Ga7PAs6 (space group R3m) / HISS / computed energy gap: 1.89 eV
SrSnAs (space group P2_1/m) / r²SCAN / computed energy gap: 0.00 eV
AgCuInGaTe4 (space group I-4) / HISS+SOC / computed energy gap: 1.27 eV
In2S3 (space group C2/m) / HSE / computed energy gap: 1.81 eV; vs experiment: In2S3 (β, I41/amd): band gap = 2.1 eV (indirect)
ZnSnAsSb (space group R3m) / BEEF-vdW / computed energy gap: 0.00 eV
SrO2 (space group Immm) / HSE / computed energy gap: 4.24 eV
TiMo5 (space group C2/m) / HISS / computed energy gap: 0.00 eV
ordered Mg0.5Zn0.5S (space group P-4m2), (001) plane strained biaxially by +2%, remaining dimensions unchanged / DD-r2SCANH / computed energy gap: 4.27 eV
SrTl2P2 (space group C2/m) / HSE (remark: doubtful) / computed energy gap: 0.31 eV
Ba2GaNbO6 (space group Fm-3m) / optB88-vdW / computed energy gap: 3.23 eV
ordered Cd0.5Hg0.5Te (space group I-42d) / HSE / computed energy gap: 0.69 eV
VPtAl2 (space group P4/mmm) / SCAN / computed energy gap: 0.00 eV
AgMnO2 (space group C2/m), ε_biax = -2% in the (100) plane / TPSS (remark: not the ground state) / computed energy gap: 0.00 eV; vs experiment: unstrained AgMnO2 (C2/m): band gap = 1.43 eV (powder, indirect optical transition)
NbVAl6 (space group P4/mmm) / PBEsol+DMFT / computed energy gap: 0.00 eV
2H-SnS2, shear strain of +4.5% between the [11-20] and [1-100] directions / PBE0 / computed energy gap: 2.66 eV; vs experiment: unstrained SnS2 (P-3m1): band gap = 2.34 eV (indirect absorption edge at 5-300 K)
TaRuC (space group P-62m), cell parameters taken from ZrRuC / HSE / computed energy gap: 0.00 eV
Re3S5Te (space group Cm) / revTPSS / computed energy gap: 0.00 eV
BaMgAu2 (space group R-3m) / HSE03 / computed energy gap: 0.00 eV
Ba5In (space group P4/mmm) / HSE / computed energy gap: 0.00 eV
LiBC4N4 (space group P-43m) / HSE / computed energy gap: 8.07 eV
RbAsF4 (space group C2) / DD-RSH-CAM / computed energy gap: 9.41 eV
FrTl2NbS4 (space group I-42m) / DD-r2SCANH / computed energy gap: 3.94 eV
cubic SrCl2, -1.6% uniaxial deformation along [110] / r2SCAN+D3(BJ) / computed energy gap: 5.97 eV; vs experiment: unstrained SrCl2 (Fm-3m): band gap = 7.5 eV
Pt (space group R-3m) / HSE / computed energy gap: 0.00 eV; vs experiment: Pt (phase not stated): band gap = 0 eV (a metal, no gap)
ordered Mg0.5Cd0.5Se0.5S0.5 (space group P1) / SCAN+rVV10 / computed energy gap: 1.94 eV
TiAgCu4 (space group F-43m), shear strain of +4.5% between the [001] and [110] directions / HSE / computed energy gap: 0.00 eV
ordered Cd0.75Hg0.25Se (space group R3m) / DD-r2SCANH / computed energy gap: 1.03 eV
ordered In0.5Ga0.25Al0.25P0.75Sb0.25 (space group Cm), ε_biax = +2% in the (001) plane / LC-ωPBE / computed energy gap: 5.30 eV
NiBi2 (space group C2/m), +0.8% uniaxial deformation along [001] / vdW-DF2 / computed energy gap: 0.00 eV
Cs2Na3AgF6 (space group C2) / TASK / computed energy gap: 4.86 eV
ordered GeS0.5Te0.5 (space group Cm) / HSE / computed energy gap: 1.03 eV
Zr6WPt (space group I4/mmm), at 3 GPa / DFT-LDA / computed energy gap: 0.00 eV